First-principles data

We ran DFT-HSE06 on Ba substituting for K in K2Sc2As2O in I4/mmm (1 in 10) and found that its computed widest gap near the Fermi level is 0.660 eV and its computed gap between filled and empty levels is 0.000 eV. We ran HISS on a neutral H vacancy (site 3 of 3) in SrMg2H6 in P4/mmm (72-atom cell) and found that its computed widest gap near the Fermi level is 2.031 eV, its computed gap between filled and empty levels is 1.634 eV, its net spin moment of the cell is 1 μB and its largest spin moment on one atom is 0.024 μB. When P_Se in Pb₃SSeTe in P2₁/m, monoclinic (1 in 4) is calculated with DFT-PBEsol, the computed widest gap near the Fermi level is 0.465 eV and the computed gap between filled and empty levels is 0.000 eV. When V_K⁰ (3-fold site) in cubic KBiO₃ in Pn3̄, cubic (60-atom cell) is calculated with HISS (remark: doubtful: the k-mesh, or the interpolation on it, may be too coarse), the computed widest gap near the Fermi level is 2.440 eV. Measurements on undoped KBiO3 (phase not stated) find a band gap of 2.04 eV. We ran DFT-HSE06 on Ag_Sn in LiNbO3-type ZnSnO₃ in R3c, rhombohedral (1 in 8) (remark: doubtful: the run may have ended in a false, metastable or unconverged electronic or spin state) and found that its computed widest gap near the Fermi level is 1.022 eV and its computed gap between filled and empty levels is 0.000 eV. In experiments on undoped ZnSnO3 (R3c), the band gap is 3.4 eV. We ran GW (G₀W₀@HSE06) on ScAgTe₂ in R3m, rhombohedral and found that its computed widest gap near the Fermi level is 1.284 eV and its computed gap between filled and empty levels is 1.284 eV. We ran mTASK on Bi_Sb (site 1 of 2) in Ba₃Sb₂O in Pbam, orthorhombic (1 in 16) and found that its computed widest gap near the Fermi level is 1.400 eV and its computed gap between filled and empty levels is 1.400 eV. We ran DFT-r2SCAN on LiSb₃O₈ in P2₁/c, monoclinic and found that its computed widest gap near the Fermi level is 1.966 eV and its computed gap between filled and empty levels is 1.966 eV. When TiSn₃S₆Se₂ in R3̄m, rhombohedral is calculated with DFT-PBEsol, the computed widest gap near the Fermi level is 0.200 eV and the computed gap between filled and empty levels is 0.200 eV. When S substituting for N in Lu2C3N6 in R32 (1 in 24) is calculated with HSE12 (remark: doubtful: the cell isn't fully relaxed), the computed widest gap near the Fermi level is 2.656 eV, the computed gap between filled and empty levels is 2.656 eV, the net spin moment of the cell is 1 μB and the largest spin moment on one atom is 0.171 μB. We ran DFT-HSE06 on biphosphammite (H₆PNO₄) and found that its computed widest gap near the Fermi level is 7.519 eV and its computed gap between filled and empty levels is 7.519 eV. When H6PNO4 (I-42d) is measured, the optical gap is 6.8 eV (approximate one-photon absorption edge). We ran DFT-HSE06 on antifluorite Mg₂Ge and found that its computed widest gap near the Fermi level is 0.572 eV and its computed gap between filled and empty levels is 0.572 eV. Measurements on it find a band gap of 0.54 eV (polycrystal). When S substituting for N (site 5 of 5) in Sc3In3Ga2N8 in C2/m (1 in 24) is calculated with r2SCAN+D3(BJ)-ATM, the computed widest gap near the Fermi level is 1.391 eV and the computed gap between filled and empty levels is 0.000 eV. When vacancy-ordered double perovskite Cs₂TeBr₆ is calculated with DSH, the computed widest gap near the Fermi level is 3.840 eV and the computed gap between filled and empty levels is 3.840 eV. Experiment gives Cs2TeBr6 (Fm-3m) an optical gap of 1.9 eV (powder, absorption edge). We ran r2SCAN+D3(BJ) on a neutral Be vacancy (site 1 of 2) in Be2Cd2Zn3S7 in Cm (42-atom cell) (remark: doubtful: the moment doesn't fit the electron count, so bands are partly filled on this k-mesh) and found that its computed widest gap near the Fermi level is 2.601 eV and its computed gap between filled and empty levels is 0.000 eV. We ran DFT-HSE06 on Ti_Ge in Ge₂N₂O in Cm, monoclinic (1 in 12) and found that its computed widest gap near the Fermi level is 4.594 eV and its computed gap between filled and empty levels is 4.594 eV.